Simulation summary

Crystal	Space group	System	Functional	Remark	Heat of formation [eV/atom]	lab value
ordered MgS0.5Se0.5	Cm	-	PET-OMat-S (machine-learned potential)	-	-1.33	-
Ge3Pb5O8	Imm2	-	PBE	doubtful: it includes the strain energy of another functional's geometry	-1.08	-
ordered Sn0.25Si0.25Ge0.5	P3m1	P3m1 atomic arrangement with 33% mixed pairs	PBEsol	-	0.08	-
AlBN2	R3m	-	PBEsol	-	-1.01	-
ZrNbCN	P4/mmm	-	PBEsol	-	-1.25	-
Cd3ZnS2Se2	Cm	-	LDA	doubtful: it includes the strain energy of another functional's geometry	-0.62	-
Pb2SnTiO6	P4mm	-	MACE-MPA-0 (machine-learned potential)	-	-1.99	-
BaPb3	Pm-3m	-	MACE-MPA-0 (machine-learned potential)	-	-0.35	BaPb3 (R-3m): formation enthalpy = -176 kJ/mol
ruthenium cobalt nickel silicide RuCoNi2Si8	P2/m	-	PBE	-	-0.38	-
tin molybdenum sulfide SnMoS4	P3m1	-	rSCAN	doubtful: it includes the strain energy of another functional's geometry	-0.50	-
MoSSe	P-6m2	-	SCAN	doubtful: it includes the strain energy of another functional's geometry	-0.81	-
hafnium vanadium tungsten silicide Hf2VWSi4	Pmmm	-	r²SCAN	doubtful: it includes the strain energy of another functional's geometry	-0.18	-
lead tin selenide PbSn4Se5	I4/mmm	-	optB86b-vdW	-	-0.51	-
lithium lead tin sulfide Li2PbSnS5	P3m1	-	rev-vdW-DF2	-	-0.65	-
potassium silver bromide KAgBr2	P-3m1	-	PET-OMAD-S (machine-learned potential)	-	-1.07	-
Mn6CuZnN2	P4/mmm	-	SevenNet-0 (machine-learned potential)	-	-0.19	-
fluorite-type PtAl2	-	-	PBEsol	-	-0.85	formation enthalpy = -252 kJ/mol (quoted from the de Boer and Pretorius compilations)
LiTiV2O6	Cm	-	rev-vdW-DF2	doubtful: it includes the strain energy of another functional's geometry	-2.64	-
WSeTe	R3m	-	r²SCAN	doubtful: it includes the strain energy of another functional's geometry	-0.29	-
zirconium niobium nitride ZrNbN2	P4/mmm	-	PET-OMAD-S (machine-learned potential)	-	-1.56	-
lanthanum bismuth iron oxide LaBiFe2O6	R3	-	r2SCAN+rVV10	doubtful: it includes the strain energy of another functional's geometry	-2.13	-
TaZr2N3	I4/mmm	-	r²SCAN	-	-1.64	-
tin oxide SnO	Pmn21	-	rVV10	-	-1.37	SnO (P4/nmm): formation enthalpy = -280.7 kJ/mol (298 K)
Mo2GaC MAX phase	P63/mmc	-	PET-OMAD-S (machine-learned potential)	-	-0.19	-